ordered In0.5Ga0.5O, two-dimensional crystal
functional: HSE03
calculated Eg^dir: 2.455 eV

α-tungsten(VI) oxide (P4/nmm)
functional: r2SCAN
V/N: 13.9 A^3/atom
lab value: volume = 13.83 Å³/atom (diffraction)

BiAsSe2Te, two-dimensional crystal, bilayer, 0° twist, Te atop Bi
functional: HSEsol
calculated Eg^dir: 0.832 eV

cubic MnCoAs (F-43m)
functional: r2SCAN
remark: doubtful: it includes the strain energy of another functional's geometry
formation enthalpy: -0.29 eV/atom

Si3GeSn2 (Cm)
functional: WC
D(E) averaged from about 0.4 eV below to about 0.4 eV above EF: 0.131 states/eV per atom

trigonal ordered ZnSe0.25S0.25Te0.5 (P3m1), superlattice with 2/2 periodicity
functional: PBE
V/N: 25.5 A^3/atom

trigonal TaMoSe2S2 (P3m1), superlattice with 4/4 periodicity
functional: rev-vdW-DF2
formation enthalpy: -0.92 eV/atom

MoWS3Se (P3m1), 2 + 2 superlattice
functional: PBE+D3(BJ)
remark: doubtful
average electron effective mass: 0.57 m₀